Cu3Zr (P6_3/mmc, #194), (0001) surface, 8.4 Å thick
functional: PBEsol
E_surf: 1.92 J/m^2

Nb2NiS6 (C2/m, #12), two-dimensional crystal, thickness 1 layer
functional: LDA
WF: 5.78 eV

Ir, (0001) film, about 13 Å thick
functional: PBEsol
calculated band gap: 0.00 eV

ClIPb (P4/nmm, #129)
functional: r²SCAN+rVV10
atomic volume: 30.3 Å^3/atom

Ni2SbSn, (010) surface slab, approximately 10 Å thick, indexed in the unit cell of the ordered structure
functional: N12
WF: 4.09 eV

Nb3Te (Pm-3n, #223), Mg_Nb, on 1 of 24 sublattice sites
functional: optB88-vdW
average DOS within approximately ±0.4 eV of the Fermi level: 0.590 states/eV per atom

Ca2N2Zn (I4/mmm, #139), Cu_Zn, on 1 of 5 sublattice sites
functional: PBE0
calculated E_LUMO − E_HOMO: 0.000 eV

AlInN4SiZn (I-4, #82)
functional: HSE06
theoretical density: 5.290 g cm⁻³
mean nearest-neighbour (NN) spacing: 1.859 angstrom
average distance from Al to its 4 nearest neighbors: 1.882 angstrom
average distance from In to its 4 nearest neighbors: 2.129 angstrom

L21 AlCo2Ta
functional: LDA
average DOS within approximately ±0.4 eV of the Fermi level: 0.788 states/eV per atom
spin polarization near the Fermi level: -5.78 %
maximum local spin moment: 0.726 μ_B
expt.: ordered moment = 0.75 μB (for Co)

lanthanum lutetium oxide (Pnma, #62), Hf_La, on 1 of 8 sublattice sites
functional: r2SCAN
total spin moment per cell: 1 μ_B
maximum local spin moment: 0.176 μ_B

ZrPtS3Te (P3m1)
functional: HISS
calculated max. energy gap near EF: 0.795 eV
calculated E_LUMO − E_HOMO: 0.795 eV

L10 IrV (P4/mmm, #123), Zn_V, on 1 of 16 sublattice sites
functional: PBEsol
ΔE_sub: 0.68 eV

HfMgSc2 (R-3m, #166)
functional: LDA
average DOS within approximately ±0.2 eV of the Fermi level: 1.440 states/eV per atom
mean magnitude of the group velocity on the Fermi surface: 1.670 10⁵ m/s

CaMgY2 (P4mm), neutral Y vacancy (next to 4 Mg and 8 Y), 32-atom cell
functional: r2SCAN
average DOS within approximately ±0.4 eV of the Fermi level: 1.287 states/eV per atom

calcium hydride iodide, two-dimensional crystal
functional: LDA
EA: 2.94 eV

HfN5Ti4 (Immm, #71), (010) surface, 4.3 Å thick
functional: r2SCAN
mean nearest-neighbour (NN) spacing: 2.079 angstrom
slab thickness d between the centres of the outermost atoms: 2.383 angstrom
closest atom–atom distance: 2.070 angstrom

Sr2Pd4CuSn3 (P-4m2), Pt substituting for Pd (site 1 of 3), 1 in 16
functional: r²SCAN+D3(BJ)-ATM
average DOS within approximately ±0.4 eV of the Fermi level: 0.486 states/eV per atom

Nb5Mo4Al (P4/mmm), (110) surface, 9.1 Å film
functional: HSE03
remark: doubtful: it includes the strain energy of another functional's geometry
E_surf: 2.61 J/m^2

Ta11W (Cmmm, #65)
functional: r2SCAN
atomic volume: 17.8 Å^3/atom

Se4Sn5 (P2_1/c, #14), (010) surface, 11.4 Å thick
functional: LDA
remark: doubtful: the gap is so narrow that the bands may be crossed or inverted
calculated Eg^dir: 0.237 eV

Hf2SnS4Se2 (P3m1), neutral Se-on-S antisite (site 4 of 4), 36-atom cell, from the pure elements
functional: PET-MAD-S 1.6+D3(BJ) (machine-learned potential)
E_f: 0.54 eV

HfS8TiZr2 (P1, #1), Br_S (site 8 of 8), on 1 of 16 sublattice sites
functional: r²SCAN+rVV10
calculated E_LUMO − E_HOMO: 0.000 eV

BNiRh2Sc (P4/mmm, #123), Ru_Rh, on 1 of 12 sublattice sites
functional: mBEEF
average DOS within approximately ±0.4 eV of the Fermi level: 0.404 states/eV per atom

Ag2Se3Si (P2_1/c, #14), (010) surface, 6.9 Å thick
functional: HSE06
mean nearest-neighbour (NN) spacing: 2.347 angstrom
slab thickness d between the centres of the outermost atoms: 5.684 angstrom
closest atom–atom distance: 2.161 angstrom

PSc2Se (R-3m, #166)
functional: r2SCAN
average DOS within approximately ±0.4 eV of the Fermi level: 0.384 states/eV per atom

RhAgTe4 (P2/m), Cd substituting for Ag, 1 in 4
functional: r2SCAN
average DOS within approximately ±0.4 eV of the Fermi level: 0.358 states/eV per atom

Cr3GaSe8Ti (R3m, #160), neutral Va_Cr, cell size N_atoms = 26
functional: r2SCAN
remark: doubtful: the moment doesn't fit the electron count, so bands are partly filled on this k-mesh
total spin moment per cell: 12.3 μ_B
maximum local spin moment: 2.973 μ_B

MgSrZn2 (R-3m, #166), (11-20) surface, 9.2 Å thick
functional: LDA
average DOS within approximately ±0.2 eV of the Fermi level: 0.596 states/eV per atom

CuPd2Sc (I4/mmm, #139), (100) surface, 8.0 Å thick
functional: HSE06
WF: 3.86 eV

Cr3KO8 (P-1, #2), neutral O_i, cell size N_atoms = 36
functional: HSE06
largest displacement of a host atom: 0.606 angstrom

Mo2S3Se (Pmc2_1, #26), two-dimensional crystal, 4-layer
functional: r²SCAN+D3(BJ)
cleavage energy: 0.50 J/m^2

Sb2TeSe2 (C2/m)
functional: PBEsol+D3
remark: doubtful: the k-points may have missed a band edge, or a crossing of bands
calculated band gap: 0.32 eV